Calculated properties

| Compound | Space group | Case | Functional | Remark | net magnetic moment μ [Bohr magnetons per atom] | experimental value |
|---|---|---|---|---|---|---|
| Hf3VCo4 | P4/mmm, tetragonal | - | LDA | - | 0.00 | - |
| YbFeIn2 | Cmcm, orthorhombic | - | HSEsol | - | 0.69 | - |
| hexagonal Gd2O2S | P-3m1, trigonal | - | r2SCAN | - | 2.80 | - |
| Fe2In3 | P-3m1, trigonal | (0001) plane strained biaxially by -1% | WC | - | 0.88 | - |
| TiVSn2S8 | P-3m1, trigonal | (0001) plane strained biaxially by -1.2% | PBEsol+SOC | - | 0.08 | - |
| DyMoO4 | I4_1/amd, tetragonal | - | r2SCAN | - | 0.90 | - |
| Cs2KTiF6 | Fm-3m | - | rSCAN | - | 0.10 | - |
| Mn2S3 | R-3c, rhombohedral | P = 1.5 GPa | PBEsol | - | 0.00 | - |
| VMoS2Te2 | R3m, rhombohedral | - | HSE06+D3(BJ) | - | 0.17 | - |
| CoOF | P4_12_12, tetragonal | lattice fixed to that of TiOF | HSEsol | - | 1.33 | - |
| EuRh2 | Fd-3m | -2.4% biaxial strain in the (001) plane | r2SCAN | - | 2.08 | - |
| Ti4CrC2N3 | I4mm, tetragonal | - | HSE06 | not the ground state | 0.27 | - |
| TiTaNiGa5 | P4/mmm, tetragonal | lattice fixed to that of TiTaNiAl5 | HSE06 | - | 0.35 | - |
| SrLaFeSnO6 | Pc, monoclinic | - | PBEsol | not the ground state | 0.50 | - |
| CaMgCo4 | F-43m, cubic | - | N12 | - | 0.84 | - |
| TiHf2VO8 | C222 | +1% biaxial strain in the (100) plane | r2SCAN | - | 0.08 | - |
| spinel CuCr2Se4 | - | - | LAK | - | 0.75 | saturation moment per atom = 0.68 μB (5 K, magnetometry) |
| Ru2IrCo3Ni2 | Pmmm, orthorhombic | (001) plane strained biaxially by -1.5% | PBEsol | - | 0.66 | - |
| C10H8Cl2CuI2N2 | P-1 | +0.5% uniaxial strain along [100] | r2SCAN-L | - | 0.04 | - |
| MnNi6Ga | P4/mmm, tetragonal | - | r2SCAN+SOC | - | 0.78 | - |
| Rh3NiGa2 | P-3m1, trigonal | -3% strain along [1-100], no Poisson relaxation | PBEsol | - | 0.11 | - |
| AgCuNiO2 | Pnma | - | r2SCAN | - | 0.38 | - |
| UAs2 | P4/nmm | - | HISS | - | 0.68 | - |
| V2Ti4C3N3 | P3m1, trigonal | - | PBEsol+SOC | - | 0.15 | - |